DFT results

Crystal	Space group	System	Theory	Remark	Result	expt.
Sc2Zn3Al	No. 194	-	r²SCAN+D3(BJ)	-	density of states within about 0.4 eV of the Fermi level 0.688 states/eV per atom	-
zinc-blende ZnTe	-	point defect Cl_Te, 12.5% Cl-doped	r2SCAN meta-GGA	-	lattice constant a 6.103 Å; mean distance from the doped site to its 4 nearest neighbours 2.630 Å; change in volume per atom -0.538 %	-
Sr2CaP2O8	No. 166	-	r2SCAN meta-GGA	-	electron effective mass 0.53 m_e	-
Sc2Au4ZnGa	R-3m	(11-20) surface, 6.9 Å film	HSE06 hybrid DFT	-	work function 4.1 eV	-
YSiO	No. 166	neutral point defect Va_Si, 24-atom cell, chemical potentials of the pure elements	DFT (PBEsol)	doubtful	formation energy 1.9 eV	-
Rb2AuCl(10-10) slab	No. 166	t_film = 5.4 Å	HSE06 hybrid DFT	-	ionization potential 4.7 eV	-
zirconium digermanide	No. 11	-	HSE06 hybrid DFT	-	volume 18 Å³/atom	ZrGe2 (Cmcm): volume 17.78 Å³/atom (diffraction)
Nb5Mo3	No. 123	-	SevenNet-0 (machine-learned potential)	-	volume 17 Å³/atom	-